First-principles data

CaLaRhPt (Amm2, no. 38) was studied in BEEF-vdW, where its cell volume per atom equals 24.2 Å^3/atom.
NiSnSb (R$\bar{3}$m, no. 166) was studied in SCAN+rVV10, where its cell volume per atom equals 20.4 Å^3/atom.
Be$_{2}$Al$_{2}$Si$_{2}$P$_{5}$N (P1, no. 1) (uniaxially strained by -2.4% along [100]) was studied in DFT-PBEsol (remark: doubtful), where its static relative permittivity equals 13.0.
Within BEEF-vdW, MgCdS$_{2}$ (P3m1, no. 156) (uniaxially strained by -3% along [1$\bar{1}$00]) is found to have a cell volume per atom of 24.6 Å^3/atom.
SrMn$_{2}$P$_{2}$ (P$\bar{3}$m1, no. 164) (lattice parameters set to CaMn$_{2}$P$_{2}$ values) was studied in LDA+U, where its near-Fermi-level density of states (DOS, window half-width ≈ 0.2 eV) equals 0.875 states/eV per atom, its spin polarization ratio near the Fermi energy equals -17.52 % and its highest spin magnetic moment among all atomic sites equals 1.288 Bohr magnetons.
RbIO$_{3}$ (Pmn2$_{1}$, no. 31) (lattice parameters set to CsIO$_{3}$ values) was studied in DFT-HSE06, where its computed electronic band gap equals 3.89 eV. Measurements on unstrained RbIO3 (R3m) find a band gap of 4.0 eV (powder).
Within DFT-r2SCAN, CuNiSn4 (R-3m) is found to have a cell volume per atom of 21.0 Å^3/atom.
CaMgBiH (P4/nmm, no. 129) was studied in LDA+SOC (remark: without LO-TO splitting), where its ω$_{max}$(Γ) equals 785 cm-1.
CoHgC$_{4}$N$_{4}$Se$_{3}$S (P1, no. 1) was studied in DFT-PBEsol, where its magnetization M equals 0.21 μB/atom.
Within DFT-r2SCAN, Li$_{3}$Tl (Fm$\bar{3}$m, no. 225) (under 3 GPa pressure) is found to have an a of 6.427 Å, a crystallographic density D$_{x}$ of 5.635 g cm⁻³ and an average nearest-neighbor distance ⟨d$_{NN}$⟩ of 2.783 Å. In experiments on Li3Tl (Fe3Al type (D0_3), Fm-3m) at ambient pressure, a = 6.671 Å.
Within MACE-MPA-0 (machine-learned potential), L12 TiCo3 (Pm-3m) (-3.6% biaxial strain in the (111) plane) is found to have an elastic strain energy of 41.08 meV atom⁻¹ and an average in-plane normal stress (+ tensile, − compressive) of -17.06 GPa.
CsRb2KH4 (P4/mmm) (-1.5% biaxial strain in the (001) plane) was studied in DFT-HSE06 (remark: without LO-TO splitting), where its ω$_{max}$(Γ) equals 662 cm-1.